DFT results

hybrid DFT (HSE06) run on TaIrSi (space group No. 62), Ag_Ta, 1/8 substitution finished: density of states within about 0.4 eV of the Fermi level = 0.263 states/eV per atom
DFT (r2SCAN) run on BeGeN2 (space group I-42d) finished: electron effective mass = 0.37 m_e
DFT (r2SCAN) run on (10-10)-oriented Pd5Ni surface (space group No. 155), 8.1 Å thick finished: calculated band gap = 0.00 eV
DFT-PBEsol run on CrRh8 (space group No. 139) finished: elastic constant C33 = 459.9 GPa, elastic constant C44 = 220.2 GPa, Poisson's ratio (Hill average) = 0.252, longitudinal speed of sound in a polycrystal = 6.588 km/s, transverse speed of sound in a polycrystal = 3.793 km/s, elastic Debye temperature = 529.9 K
HISS run on Cd3AsI3 (space group No. 6), V_As^{×}, supercell of 28 atoms finished: calculated widest gap near the Fermi level = 1.065 eV, calculated gap between filled and empty levels = 0.469 eV, net spin moment of the cell = 1 μB, largest spin moment on one atom = 0.101 μB
SG4 run on YMo2Si2C (space group No. 123), Ge_Si, 1/16 substitution (remark: doubtful: it includes the strain energy of another functional's geometry) finished: substitution energy = 0.33 eV
DFT (LDA) run on Rb2RhCo2S4 (space group No. 69) finished: largest spin moment on one atom = 1.026 μB
PET-OMAD-S (machine-learned potential) run on NbMo2Se6 (space group No. 8) (remark: doubtful: it includes the strain energy of another functional's geometry) finished: formation energy = -0.78 eV/atom
PBEsol+D3 run on Ba2AuP (space group No. 160), Si_P, 1/7 substitution finished: net spin moment of the cell = 1 μB, largest spin moment on one atom = 0.314 μB
DFT-PBEsol run on MnFe4PdNi4 (space group P4mm), Mo substituting for Fe (site 1 of 4), 12.5% Mo finished: density of states within about 0.4 eV of the Fermi level = 1.022 states/eV per atom, spin polarisation near the Fermi level = -11.62 %, net spin moment of the cell = 26.36 μB, largest spin moment on one atom = 2.722 μB
DFT (r2SCAN) run on Sc3PdNi2 (space group No. 123) finished: volume = 16.3 Å³/atom
DFT-PBEsol run on rock-salt LuS (space group Fm-3m) finished: lattice constant a = 5.306 Å [expt.: a = 5.356 Å (diffraction)]
hybrid DFT (HSE06) run on SnSSe (space group No. 160) finished: calculated widest gap near the Fermi level = 1.414 eV, calculated gap between filled and empty levels = 1.414 eV [expt.: SnSSe (alloy, P-3m1): band gap = 1.59 eV (nanostructure, diffuse reflectance)]
r2SCAN-L run on Sr2PbSnO6 (space group No. 14) finished: calculated smallest direct gap = 1.516 eV
RS-DDH run on NaBaGaF6 (space group No. 149), F_i^{×}, supercell of 27 atoms (remark: doubtful) finished: calculated widest gap near the Fermi level = 7.330 eV
DFT-PBEsol run on TaNbW4 (space group P-3m1), (11-20) surface, 9.0 Å film finished: density of states within about 0.2 eV of the Fermi level = 0.720 states/eV per atom
DD-RSH-CAM run on Al4PAs3 (space group Pm) finished: calculated widest gap near the Fermi level = 2.364 eV, calculated gap between filled and empty levels = 2.364 eV
DFT (LDA) run on BaNiPdP4 (space group No. 119) (remark: doubtful: it includes the strain energy of another functional's geometry) finished: energy of mixing from BaPd2P4 and BaNi2P4 in the I4/mmm structure = 12.87 meV/atom
hybrid DFT (HSE06) run on (0001)-oriented TaZn3 surface (space group No. 194), 20.0 Å thick (remark: doubtful) finished: density of states within about 0.2 eV of the Fermi level = 0.338 states/eV per atom
hybrid DFT (HSE06) run on MgAl2O4 (space group No. 63) finished: calculated widest gap near the Fermi level = 7.125 eV, calculated gap between filled and empty levels = 7.125 eV
DFT (LDA) run on Al2BP2As (space group I-4m2), Ge substituting for B, 1 in 5 finished: calculated widest gap near the Fermi level = 0.585 eV, calculated gap between filled and empty levels = 0.000 eV
HSEsol run on NiV2O6 (space group Amm2), (010) surface, 8.0 Å film finished: calculated band gap = 1.81 eV
DFT-PBEsol run on Nb2VSi2 (space group No. 127) finished: calculated band gap = 0.00 eV
DFT (LDA) run on L21 TiCu2Al, Ge_Al, 1/8 substitution (remark: doubtful: it includes the strain energy of another functional's geometry) finished: substitution energy = 0.71 eV